First-principles data

Mo3Te4 [R-3] (under uniaxial strain of -1% in the [0001] direction) was studied in r2SCAN+D3(BJ)-ATM, where its cell volume per atom equals 25.6 Å³/atom. Experimentally, unstrained Mo3Te4 (R-3) has a volume of 24.94 Å³/atom (293 K, diffraction). Co4PtAl5 [P4/mmm] was studied in DFT (PBEsol), where its cell volume per atom equals 11.9 Å³/atom. ZrAgGa [P63/mmc] was studied in DFT (r2SCAN), where its cell volume per atom equals 18.3 Å³/atom. Within HSE06+D3, CHN5O3 [Cc] is found to have a cell volume per atom of 11.3 Å³/atom. When it is measured, the volume is 11.22 Å³/atom (173 K, diffraction). Within DFT-LDA, D019 Fe3Ga (under uniaxial strain of +1% in the [0001] direction) is found to have a cell volume per atom of 11.1 Å³/atom. As measured, unstrained Fe3Ga (Pm-3m) has a volume of 12.45 Å³/atom (diffraction). Within HISS, Hf3Zr2NbN6 [P3m1] is found to have a cell volume per atom of 11.4 Å³/atom. Co6PdPt3Ni4 [P1] was studied in PET-OMat-S (machine-learned potential), where its cell volume per atom equals 12.3 Å³/atom. Within DFT (r2SCAN), Ti2Ga [Cmcm] is found to have a cell volume per atom of 16.1 Å³/atom. Measurements on Ti2Ga (P63/mmc) find a volume of 16.15 Å³/atom (diffraction). C2H5N11O2 [P-1] was studied in rVV10, where its cell volume per atom equals 10.3 Å³/atom. In the lab, it shows a volume of 10.44 Å³/atom (153 K, diffraction). Within DFT-LDA, C6H13ClN2 [Cmc2_1] is found to have a cell volume per atom of 7.3 Å³/atom. In the lab, it shows a volume of 8.37 Å³/atom (120 K, diffraction). Within OFR2, Hf2CSe MAX phase is found to have a cell volume per atom of 15.6 Å³/atom. CuAl2SbSe2 [I-4m2] was studied in MS-B86bl, where its cell volume per atom equals 24.5 Å³/atom.